Computed values

MACE-MPA-0+D3(BJ) (machine-learned potential) predicts that Zn2STe (P3m1) (-3% biaxial strain in the (0001) plane) has a volume of 22.7 Å³ per atom.

PET-OMAD-S (machine-learned potential) gives Al2NP (P3m1) a volume of 15.0 Å³ per atom.

Measurements on unstrained BAs (F-43m) find a volume of 13.63 Å³/atom (diffraction). DFT-PBEsol gives cubic boron arsenide (F-43m) (-2.25% uniaxial strain along [110]) a volume of 13.4 Å³ per atom.

As measured, ZnS (P63mc) has a volume of 19.81 Å³/atom (4-layer polytype, diffraction). PBE+D3 gives 4H-zinc sulphide a volume of 19.6 Å³ per atom.

When unstrained Na3Sb (P63/mmc) is measured, the volume is 29.48 Å³/atom (diffraction). PET-OMat-S (machine-learned potential) predicts that Na3As-type sodium antimonide (-2% biaxial strain in the (0001) plane) has a volume of 28.8 Å³ per atom.

Experiment gives OsSi (P213) a volume of 13.22 Å³/atom (diffraction). revPBE gives CsCl-type osmium monosilicide a volume of 13.0 Å³ per atom.

In experiments on CdTe (F-43m), the volume is 34.01 Å³/atom (diffraction). PET-OMat-S+D3(BJ) (machine-learned potential) predicts that zinc-blende cadmium telluride (F-43m) has a volume of 34.7 Å³ per atom.

DFT (r2SCAN) predicts that NbMo2B6 (R-3m) has a volume of 8.9 Å³ per atom.

DFT (r2SCAN) predicts that YAg2B2C (I4/mmm) has a volume of 13.7 Å³ per atom.

In experiments on Li2AgAl (F-43m), the volume is 16.00 Å³/atom (diffraction). DFT (LDA) predicts that Li2AgAl (F-43m) has a volume of 14.5 Å³ per atom.

As measured, LiCl (Fm-3m) has a volume of 17.00 Å³/atom (diffraction). DFT (r2SCAN) gives B1 lithium chloride a volume of 16.6 Å³ per atom.

When HgAl2S4 (I-4) is measured, the volume is 22.07 Å³/atom (diffraction). PET-OMAD-S (machine-learned potential) predicts that spinel HgAl2S4 has a volume of 19.3 Å³ per atom.

WC gives zinc-blende Sn0.5Ge0.5 (+1.5% biaxial strain in the (001) plane) a volume of 29.0 Å³ per atom.

In experiments on NaZnSb (P4/nmm) at ambient pressure, the volume is 24.61 Å³/atom (diffraction). PET-MAD-S 1.6 (machine-learned potential) predicts that NaZnSb (P4/nmm) (at 2 GPa) has a volume of 22.7 Å³ per atom.

Measurements on BaSe (Fm-3m) at ambient pressure find a volume of 35.94 Å³/atom (diffraction). optB88-vdW gives NaCl-type barium selenide (at 6 GPa) a volume of 33.0 Å³ per atom.

DFT (LDA) predicts that In2AlP2As (I-4m2) has a volume of 23.8 Å³ per atom.